Simulation summary

crystal & symmetry & system & expt. & method & remark & formation energy per atom [eV atom⁻¹] \\
\hline
MoSeTe & C2/m & sheet, 1 layer & - & optB86b-vdW & doubtful: it includes the strain energy of another functional's geometry & -0.37 \\
hexagonal MgYGa & P-62m & - & - & PBEsol & doubtful: it includes the strain energy of another functional's geometry & -0.55 \\
hexagonal HfMoN2 & P-6m2 & - & - & PBEsol & - & -1.13 \\
cubic PdSi & P213 & - & PdSi (Pnma): formation enthalpy = -57.8 kJ/mol & r²SCAN & doubtful: it includes the strain energy of another functional's geometry & -0.30 \\
trigonal Hf3CN2 & P-3m1 & - & - & PET-OMat-S (machine-learned potential) & - & -1.59 \\
HfSSe & P3m1 & - & - & PET-MAD-S 1.6+D3(BJ) (machine-learned potential) & - & -1.72 \\
tetragonal HfZrO4 & I41/a & - & - & LDA & - & -3.93 \\
NbVO5 & Cm & - & - & PBE & doubtful: it includes the strain energy of another functional's geometry & -2.40 \\
monoclinic HfSnS2Se2 & P2/m & 2D slab, 1 layer thick & - & MS2 & doubtful: it includes the strain energy of another functional's geometry & -0.90 \\
HfTi4S3Se7 & P3m1 & - & - & r²SCAN+D3(BJ) & - & -1.44 \\
TaS2 & R-3m & sheet, 1 layer & - & MACE-MPA-0 (machine-learned potential) & doubtful: it includes the strain energy of another functional's geometry & -1.03 \\
CdPbSn2Cl8 & - & sheet & - & PBEsol & doubtful: it includes the strain energy of another functional's geometry & -1.06 \\
GeSiO4 & Cmmm & - & - & MACE-MPA-0 (machine-learned potential) & - & -2.27 \\
HfTiO4 & I41/a & - & HfTiO4 (orthorhombic alpha-PbO2 type, disordered, Pbcn): formation enthalpy = -2034 kJ/mol (powder, 298 K, oxide-melt solution calorimetry with tabulated oxide enthalpies) & PBE & doubtful: it includes the strain energy of another functional's geometry & -3.30 \\
Cs4HfZrI7Br5 & P1 & - & - & PBE & doubtful: it includes the strain energy of another functional's geometry & -1.85 \\
orthorhombic GaAl4As5 & Imm2 & - & - & r²SCAN & doubtful: it includes the strain energy of another functional's geometry & -0.59 \\
orthorhombic Hf3Ti5N4 & Amm2 & - & - & PBE & doubtful: it includes the strain energy of another functional's geometry & -1.30 \\
monoclinic Ga2HfMoO8 & Cm & - & - & r²SCAN & - & -2.48 \\
tetragonal WIrO4 & I41md & - & - & r²SCAN & - & -1.48 \\
trigonal Na3Cl2I & P-3m1 & - & - & PBEsol & doubtful: it includes the strain energy of another functional's geometry & -1.67 \\
tetragonal Ti3WCu4 & I4mm & - & - & vdW-DF-cx & - & -0.03 \\
rhombohedral ScGa3Al4N8 & R-3m & - & - & PBEsol & doubtful: it includes the strain energy of another functional's geometry & -1.00 \\
Ga3TeSe2 & - & 2D slab & - & PET-OMat-S (machine-learned potential) & - & -0.50 \\
Sb2Se3 & Pnma & sheet, 1 layer & - & PET-MAD-S 1.6+D3(BJ) (machine-learned potential) & - & -0.18 \\
BiSb3Se6 & - & sheet & - & PBE & doubtful: it includes the strain energy of another functional's geometry & -0.27 \\
PtPdGe2 & Pmn21 & - & - & r²SCAN & - & -0.46 \\
wurtzite InAs & P63mc & - & InAs (zincblende, F-43m): formation enthalpy = -57.7 kJ/mol (300 K) & PBEsol & - & -0.19 \\
boron subarsenide (B6As) & - & - & - & r²SCAN+D4 & - & -0.21 \\
hexagonal Mg3La3Tl2Ga & P-6 & - & - & LAK & doubtful: it includes the strain energy of another functional's geometry & -0.42 \\
orthorhombic TiVSi4 & F222 & - & - & WC & doubtful: it includes the strain energy of another functional's geometry & -0.59 \\
trigonal ZrSiC2 & P3m1 & - & - & LDA & doubtful: it includes the strain energy of another functional's geometry & -0.01 \\
tetragonal SnO2 & I-4 & - & SnO2 (P42/mnm): formation enthalpy = -577.6 kJ/mol (298 K) & r²SCAN & doubtful: it includes the strain energy of another functional's geometry & -1.45 \\